Calculated properties

[PET-OMat-S (machine-learned potential)] InBiGe2P4 [I-4]: lowest zone-center optical phonon frequency (negative if imaginary) = 57.86 cm-1
[PET-OMat-S (machine-learned potential)] MoTa2 [P-3m1]: lowest zone-center optical phonon frequency (negative if imaginary) = 123.7 cm-1
[PBE] ordered Hf0.5Zr0.5O2 [P-4m2]: lowest zone-center optical phonon frequency (negative if imaginary) = 54.32 cm-1, ⟨ε∞⟩ = 5.256
[SevenNet-l3i5 (machine-learned potential)] La2TiScO6 [R-3]: lowest zone-center optical phonon frequency (negative if imaginary) = -37.71 cm-1
[PET-OMAD-S (machine-learned potential)] ordered AlP0.5Sb0.5 [R3m]: lowest zone-center optical phonon frequency (negative if imaginary) = 69.41 cm-1
[PBEsol] YSc2Al3N6 [C2/m]: lowest zone-center optical phonon frequency (negative if imaginary) = -117.3 cm-1, ⟨ε∞⟩ = 8.072, directionally averaged long-wavelength refractive index = 2.841
[PBE] Ruddlesden-Popper Sr2TiO4, -2% (110) biaxial strain: lowest zone-center optical phonon frequency (negative if imaginary) = 90.08 cm-1, ⟨ε∞⟩ = 4.999, directionally averaged long-wavelength refractive index = 2.236; vs observed: unstrained Sr2TiO4 (I4/mmm): electronic permittivity = 4.5 (powder, infrared reflectivity fit)
[MACE-MPA-0 (machine-learned potential)] LuAlHfO5 [Amm2]: lowest zone-center optical phonon frequency (negative if imaginary) = -69.98 cm-1
[PET-OMat-S (machine-learned potential)] Zr2TaC [P63/mmc]: lowest zone-center optical phonon frequency (negative if imaginary) = 37.72 cm-1
[PET-OMat-S (machine-learned potential)] InTlAlAs3 [Cm]: lowest zone-center optical phonon frequency (negative if imaginary) = 40.68 cm-1
[MACE-MPA-0 (machine-learned potential)] CoAlCu2 [P4mm]: lowest zone-center optical phonon frequency (negative if imaginary) = 160.1 cm-1
[PET-OMAD-S (machine-learned potential)] ordered TiSi0.75Ge0.25 [P2/m]: lowest zone-center optical phonon frequency (negative if imaginary) = 17.59 cm-1
[MACE-MPA-0 (machine-learned potential)] TaCoTi [P3m1]: lowest zone-center optical phonon frequency (negative if imaginary) = 124.4 cm-1
[PBEsol] MgZnO2 [P-4m2]: lowest zone-center optical phonon frequency (negative if imaginary) = 181.2 cm-1, ⟨ε∞⟩ = 3.803, directionally averaged long-wavelength refractive index = 1.950
[r2SCAN+rVV10] Pb2SnTiO6 [P4/mmm]: lowest zone-center optical phonon frequency (negative if imaginary) = -139.1 cm-1
[PET-OMat-S (machine-learned potential)] Pb2FeTaO6 [P4/mmm]: lowest zone-center optical phonon frequency (negative if imaginary) = -88.94 cm-1
[rVV10] ZnSnO2 [P4mm]: lowest zone-center optical phonon frequency (negative if imaginary) = 143.5 cm-1
[rev-vdW-DF2] 2H-NbS2 [P63/mmc], 8 GPa: lowest zone-center optical phonon frequency (negative if imaginary) = 27.15 cm-1
[PBE+D3(BJ)-ATM] AlN [F-43m], +1% biaxial strain in the (111) plane: lowest zone-center optical phonon frequency (negative if imaginary) = 634.1 cm-1
[PET-OMat-S (machine-learned potential)] TiCoCuNi [P4mm]: lowest zone-center optical phonon frequency (negative if imaginary) = 156.2 cm-1
[GFN1-xTB (tight binding)] SiGe [P63/mmc], -2.4% uniaxial strain along [11-20]: lowest zone-center optical phonon frequency (negative if imaginary) = 49.35 cm-1
[PBEsol] FeTe, ultrathin sheet (remark: doubtful: the cells may be in different spin or electronic states, so their differences needn't come from the stated change): lowest zone-center optical phonon frequency (negative if imaginary) = 88.62 cm-1
[PBEsol] Hg3S2Se [I-4m2]: lowest zone-center optical phonon frequency (negative if imaginary) = 21.13 cm-1
[PBEsol] InGaAs2 [R-3m], on the lattice of InGaTe2: lowest zone-center optical phonon frequency (negative if imaginary) = -65.90 cm-1
[PBEsol] SrCrO4 [I41/amd]: lowest zone-center optical phonon frequency (negative if imaginary) = 62.38 cm-1, ⟨ε∞⟩ = 3.396, directionally averaged long-wavelength refractive index = 1.843, ne − no = 0.126; vs observed: SrCrO4 (P21/c): refractive index = 2.01
[WC] Zn2AsI [R3m]: lowest zone-center optical phonon frequency (negative if imaginary) = 42.48 cm-1
[PBE+D3(BJ)] ordered AlSe0.75S0.25 [P3m1]: lowest zone-center optical phonon frequency (negative if imaginary) = 22.17 cm-1, ⟨ε∞⟩ = 6.538
[PBEsol] BAl2As2Sb [Imm2]: lowest zone-center optical phonon frequency (negative if imaginary) = 90.74 cm-1, ⟨ε∞⟩ = 11.47
[MACE-MPA-0 (machine-learned potential)] InSbSe3, sheet: lowest zone-center optical phonon frequency (negative if imaginary) = 13.66 cm-1
[PBEsol] anti-K2NiF4-type Ca4Bi2O, ε_[001] = +1.5%, uniaxial: lowest zone-center optical phonon frequency (negative if imaginary) = -41.19 cm-1
[PBE+D3(BJ)] NbWSe4 [P-6m2], -3.6% biaxial strain in the (0001) plane, other dimensions held: lowest zone-center optical phonon frequency (negative if imaginary) = 31.50 cm-1
[WC] HfSTe, ultrathin sheet: lowest zone-center optical phonon frequency (negative if imaginary) = 93.82 cm-1